DFT results

* O1-NiO2, +1.6% uniaxial strain along [1-100]: r2SCAN+D3(BJ) (remark: without LO-TO splitting) ω_max(Γ) 675 1/cm
* Lu2RuNi3 (space group R-3m), -1.2% biaxial strain in the (10-10) plane: HSE06 (remark: without LO-TO splitting) ω_max(Γ) 286 1/cm
* Ba3Hg2Cd2As4 (space group P-3m1): HSE06 (remark: without LO-TO splitting) ω_max(Γ) 161 1/cm
* LiS8 (space group P-1): rVV10 (remark: without LO-TO splitting) ω_max(Γ) 665 1/cm
* SiGeO4 (space group P1): rigid-ion Morse (force field) (remark: doubtful; without LO-TO splitting) ω_max(Γ) 1077 1/cm
* Zn3Be3Se5Te (space group P3m1): r2SCAN (remark: without LO-TO splitting) ω_max(Γ) 549 1/cm
* Li2NaTa3O9 (space group P-3m1): MACE-MPA-0 (machine-learned potential) (remark: without LO-TO splitting) ω_max(Γ) 979 1/cm
* ordered Ba0.25Ca0.75Se (space group P63/mmc): MACE-MPA-0 (machine-learned potential) (remark: without LO-TO splitting) ω_max(Γ) 241 1/cm
* RbSeO4 (space group P-1): MACE-MPA-0 (machine-learned potential) (remark: without LO-TO splitting) ω_max(Γ) 844 1/cm
* Ca4ZnO5 (space group I4), +3.6% shear strain between [001] and [110]: HISS (remark: without LO-TO splitting) ω_max(Γ) 473 1/cm
* AgSnGaF6 (space group P312), -2% biaxial strain in the (11-20) plane: r2SCAN (remark: without LO-TO splitting) ω_max(Γ) 518 1/cm
* Sc2SiGeO7 (space group Cm), -2.25% biaxial strain in the (001) plane, other dimensions held: PBEsol (remark: without LO-TO splitting) ω_max(Γ) 1090 1/cm
* Zr2As (space group I4/mmm), on the lattice of Ti2As: r2SCAN (remark: without LO-TO splitting) ω_max(Γ) 337 1/cm
* Y2In2S (space group R-3m): SevenNet-l3i5 (machine-learned potential) (remark: without LO-TO splitting) ω_max(Γ) 273 1/cm
* TiRhNi2 (space group I4/mmm), on the lattice of TiRhCu2: MACE-MPA-0 (machine-learned potential) (remark: without LO-TO splitting) ω_max(Γ) 182 1/cm
* TiFe4Pd (space group F-43m), on the lattice of ZrFe4Pd: PBEsol (remark: doubtful; without LO-TO splitting) ω_max(Γ) 369 1/cm
* Mg2Cd3HgS6 (space group P3m1): r2SCAN (remark: without LO-TO splitting) ω_max(Γ) 388 1/cm
* Sn3WS6Se2 (space group P3m1): r2SCAN+rVV10 (remark: without LO-TO splitting) ω_max(Γ) 371 1/cm
* HfIr3 (space group Pm-3m), +0.75% shear strain between [001] and [110]: PET-OMat-S (machine-learned potential) (remark: without LO-TO splitting) ω_max(Γ) 171 1/cm
* WOCl4 (space group I4), -1% biaxial strain in the (001) plane: r2SCAN+rVV10 (remark: without LO-TO splitting) ω_max(Γ) 825 1/cm
* MnPd2Pb (space group Fm-3m): r2SCAN (remark: without LO-TO splitting) ω_max(Γ) 154 1/cm
* AuCd-type MoPt, +1% uniaxial strain along [001], other dimensions held: PBEsol (remark: without LO-TO splitting) ω_max(Γ) 219 1/cm
* Sr3InO (space group Pm-3m), on the lattice of Ba3InO: SevenNet-0 (machine-learned potential) (remark: without LO-TO splitting) ω_max(Γ) 144 1/cm
* Ta5Rh (space group C2/m): r2SCAN (remark: without LO-TO splitting) ω_max(Γ) 191 1/cm
* ScSbS2F2 (space group Pmn21): r2SCAN+D3(BJ) (remark: without LO-TO splitting) ω_max(Γ) 559 1/cm
* Mn6N (space group P-31m), -0.8% biaxial strain in the (0001) plane: HSE06 (remark: without LO-TO splitting) ω_max(Γ) 669 1/cm
* D019 Fe3Ga (space group P63/mmc), +1.6% biaxial strain in the (10-10) plane: PBEsol (remark: without LO-TO splitting) ω_max(Γ) 298 1/cm
* Sc3Te2Se (space group P-3m1), -4.5% uniaxial strain along [0001], other dimensions held: HSE06 (remark: without LO-TO splitting) ω_max(Γ) 261 1/cm
* Y2TaNbSe8 (space group C2): PET-OMAD-S (machine-learned potential) (remark: without LO-TO splitting) ω_max(Γ) 268 1/cm
* Cu2AgAu (space group P2/m), on the lattice of Pd2AgAu: HSE06 (remark: without LO-TO splitting) ω_max(Γ) 171 1/cm
* SrTiO3 (space group P21/m): PBEsol (remark: without LO-TO splitting) ω_max(Γ) 833 1/cm [lab value: SrTiO3 (cubic perovskite, Pm-3m): highest zone-centre phonon 546.1 cm⁻¹ (single crystal, 300 K, FTIR reflectivity)]
* HfPt2Ga (space group P63/mmc): PET-OMAD-S (machine-learned potential) (remark: without LO-TO splitting) ω_max(Γ) 216 1/cm